Computed values

Formula	Space group	Case	Theory	Result	expt.
rhombohedral Rh₅Nb	R3̄m, no. 166	-	DFT-PBE	total magnetic moment per atom 0.0 Bohr magnetons per atom	-
Ge in Al38Ga10N48	-	-	HSE (32% exact exchange)	formation energy ΔEf from strain-free parent binaries 7 meV per cation	-
H|Si3|F at −1% strain with 15×10¹² electrons per cm²	-	-	Quantum ESPRESSO (PBE, charged gate)	Stark shift of Eg -52 meV; capacitance equivalent thickness 1.68 nm	-
Al2O3: α-Al2O3 with 1 Mg and 2 H added, and 1 Al removed, in charge state +1, structure b574e9	-	-	our DFT code (PBEsol)	E − E_initial -0.80 eV	-
rhombohedral Sn₂Ti₅C₄	R3̄m, no. 166	-	DFT-r2SCAN	crystal density 5.99 g/cm^3; decomposition energy (negative if stable) 44 meV/atom; E_coh 6.29 eV/atom; DOS(EF) 0.18 per eV per atom	-
BaTb2PdO5	P4/mbm	-	DFT-r2SCAN	volume 14 Å³/atom	volume 14.06 Å³/atom (diffraction)
SnS:Na ([Na] = 10^19.25 cm⁻³, growth temperature 250 °C, anion share 1)	-	-	our DFT code (r2SCAN)	decimal logarithm of the hole number density per cubic centimetre 19.39; chemical-potential supersaturation -0.163 eV	-
GME-type SiO2 at 250 K and 1 bar	-	-	PBE-D3(BJ)	energy relative to quartz 13.7 kJ/mol per T	-
Bi2Si6O15	P63/m	-	PBE0	total magnetic moment per atom 0.0 Bohr magnetons per atom	-
orthorhombic magnesium thioaluminate	C222₁, no. 20	-	DFT-PBEsol	crystal density 2.21 g/cm^3	-
GaAs:Zn ([Zn] = 10^18.5 cm⁻³, growth temperature 850 °C, anion share 0)	-	-	HSE (33% exact exchange) defect energies in mass action	decimal logarithm of the hole number density per cubic centimetre 18.50; decimal logarithm of the compensation charge density in cm⁻³ 13.6	-
Ca4AuSi3	Amm2	(001) surface	DFT-r2SCAN	surface energy γ 0.6 J/m²	-
monoclinic Zn₃Cu₅S₆	Cm, no. 8	-	DFT-r2SCAN	formation energy -0.5 eV/atom	-
orthorhombic AuRh₂Nd₂Si₃	Amm2, no. 38	-	DFT-r2SCAN	volume 19 Å³/atom	-
tetragonal BeLi₂O₂	I4̄2d, no. 122	-	DFT-r2SCAN	calculated minimum direct energy gap 7.44 eV	-
monoclinic BaSi₇N₁₀	Pc, no. 7	-	DFT-r2SCAN	r2SCAN-calculated ε_inf 4.08	-
20 µm of 3C-BN, doped to 2e15 cm⁻³	-	-	PBE bands corrected to HSE06 with PBE electron-phonon scattering, in an energy-diffusion equation	field required for an electron-initiated impact ionization coefficient of 10⁴/cm 7.37 MV/cm	-
monoclinic BeLiSi₃N₅	P2₁, no. 4	-	DFT-r2SCAN	formation energy -1.3 eV/atom	-
ScBe3AlC3	P21/m	(10-2) surface	DFT-r2SCAN	surface energy γ 1.9 J/m²	-
Sr3BiN	Pm-3m	-	r2SCAN+rVV10	volume 28 Å³/atom	-
FeSn2	I4/mcm	-	DFT-r2SCAN	volume 19 Å³/atom	volume 18.97 Å³/atom (diffraction)
Li2EuSiS4	I-42m	-	DFT-r2SCAN	formation energy -1.6 eV/atom	-
Sr2Ta2O7	Fd-3m	-	DFT-r2SCAN	formation energy -3.3 eV/atom	-
Tl2ICl	P4/mmm	(110) surface	HSE06, with the vacuum from r2SCAN+rVV10	HSE06 ionization potential 5.84 eV; HSE06 electron affinity of the most stable surface 3.51 eV	-
orthorhombic InAuSr	Pnma, no. 62	(1 0 1) surface plane	r2SCAN+rVV10	E_vac − EF 2.6 eV	-
tetragonal RhNb	P4/mmm, no. 123	(1 0 1) surface plane	DFT-PBE	surface energy γ 2.2 J/m²	-
tetragonal BaLi₂I₄	P4/nbm, no. 125	(1 1 2) surface plane	r2SCAN+rVV10	surface energy γ 0.2 J/m²	-
CN|Ge4|H with 5×10¹² electrons per cm²	-	-	VASP (PBE, rigid bands)	Stark shift of Eg -9 meV; gate voltage -3.00 V; capacitance equivalent thickness 2.19 nm	-
tetragonal Cu₄KSe₃	P4/mmm, no. 123	-	DFT-PBE	volume 20 Å³/atom	-
triclinic Cr₂BrCl₄F	P1, no. 1	-	r2SCAN+rVV10	calculated band-gap energy 2.2 eV	-
orthorhombic Pd₃Pr₂Ge₅	Ibam, no. 72	-	DFT-r2SCAN	formation energy -0.8 eV/atom	-
monoclinic Rb₂GeS₃	C2/m, no. 12	-	DFT-HSE06	calculated minimum direct energy gap 3.48 eV	-